MgAg in R-3m, (10-10) surface, 3.5 Å film by PBEsol (remark: doubtful) => density of states within about 0.2 eV of the Fermi energy 0.365 states/eV per atom
α-quartz GeO2 in P3121, (0001) surface, 5.6 Å film by LDA => valence band maximum below the vacuum level 8.28 eV
RhGe (rhodium germanide), (100)-oriented film, about 9 Å thick, with Sb for the outermost Ge by PBEsol => density of states within about 0.2 eV of the Fermi energy 0.744 states/eV per atom
Cd3SeTe2 in Imm2, (010) surface, 6.7 Å film by PBEsol => valence band maximum below the vacuum level 5.41 eV
SiGeC2 (100) in P-4m2, 11.0 Å film, hydrogen-capped by PBEsol => CBM depth below vacuum 2.94 eV
CoFe in Cmmm by PET-OMat-S (machine-learned potential) => formation enthalpy -0.02 eV per atom
MnBi2Te4 in R-3m, neutral Mn vacancy, 28-atom cell by PBE+D3(BJ) (remark: doubtful: the moment doesn't fit the electron count, so bands are partly filled on this k-mesh) => calculated widest gap in the density of states around E_F 0.217 eV, calculated energy gap between occupied and unoccupied states 0.000 eV [lab value: undoped MnBi2Te4 (R-3m): band gap 0.17 eV (single crystal, 30 K, infrared interband onset)]
Pb6S5Se in P-3m1, (10-10) surface, 7.4 Å film by PBE => valence band maximum below the vacuum level 5.10 eV
Sn2S3Se, neutral Se on the S site (site 1 of 3) in a sheet, 36-atom cell, from the pure elements by r2SCAN+D3(BJ)-ATM (remark: doubtful: it includes the strain energy of another functional's geometry) => defect formation enthalpy ΔH_f 0.23 eV
B2 TiFe by PBEsol => density of states within about 0.4 eV of the Fermi energy 0.424 states/eV per atom
3C-silicon carbide (110), 15.5 Å film, hydrogen-capped by r2SCAN => calculated band gap E_g 2.06 eV [lab value: bulk SiC (3C, F-43m): band gap 2.2 eV (298 K)]
AlN (aluminum nitride) in F-43m by PET-OMat-S+D3(BJ) (machine-learned potential) => bulk elastic modulus 198 GPa [lab value: AlN (wurtzite, P63mc): bulk modulus 210 GPa (300 K)]
zirconium carbosulfide MAX phase, neutral C on the S site, 32-atom cell, from the pure elements by LDA (remark: doubtful: it includes the strain energy of another functional's geometry) => defect formation enthalpy ΔH_f 4.81 eV
W2MoSi6 in C222, neutral Mo vacancy, 36-atom cell, from the pure elements by PBE => defect formation enthalpy ΔH_f 2.57 eV
Al2Cl3F3 in Fmmm by SevenNet-l3i5 (machine-learned potential) (remark: doubtful: the cell and its end members may not have kept one structure) => mixing energy relative to AlF3 and AlCl3 in the Pm-3m structure 90.13 meV per atom
anti-ThCr2Si2-type La2BiO2 (100), 6.1 Å film by RPBE+D3 (remark: doubtful: it includes the strain energy of another functional's geometry) => surface energy γ 0.89 J/m^2
HfTiO4 (hafnium titanate) in I41md by LDA => calculated band gap E_g 2.34 eV [lab value: HfTiO4 (orthorhombic, Pbcn): optical gap 3.42 eV (nanostructure, nanocrystalline sputtered film, allowed indirect transition, optical transmission)]
Cu5Zn2 (001) in C2/m, 11.6 Å film by LDA => WF 4.78 eV
TiSnS4 in P-3m1, As substitutional on S (next to 3 Ti), under -1.2% of biaxial strain in the (0001) plane, 1 in 16 by PBE+D3(BJ) => lattice constant a 3.488 angstrom, unit cell dimension c 11.22 angstrom, mean dopant–neighbour distance over the 3 closest atoms 2.579 angstrom, relative change in volume per atom -1.891 %
Si2CGe in P3m1 by PBEsol+D3(BJ) => density of states within about 0.2 eV of the Fermi energy 0.239 states/eV per atom
CdSnMoO6 (11-20) in P312, 5.3 Å film by revTPSS => valence band maximum below the vacuum level 7.51 eV
Sn3CSi20 in P3m1 by PBE => density 3.074 g/cc, mean nearest-neighbour (NN) spacing 2.307 angstrom, lattice constant a 7.811 angstrom, unit cell dimension c 9.506 angstrom, average nearest-neighbor distance around Sn (CN = 4) 2.565 angstrom, average nearest-neighbor distance around C (CN = 4) 1.999 angstrom
Ni3Sn in Pmmn by LDA (remark: doubtful: it includes the strain energy of another functional's geometry) => formation enthalpy -0.24 eV per atom [lab value: Ni3Sn (MgCd3 type, P63/mmc): formation enthalpy -24.6 kcal/mol (298 K)]
ScPb2NbO6 in Amm2, neutral O vacancy (next to 2 Sc), 30-atom cell, from the pure elements by MACE-MPA-0+D3(BJ) (machine-learned potential) => defect formation enthalpy ΔH_f 4.61 eV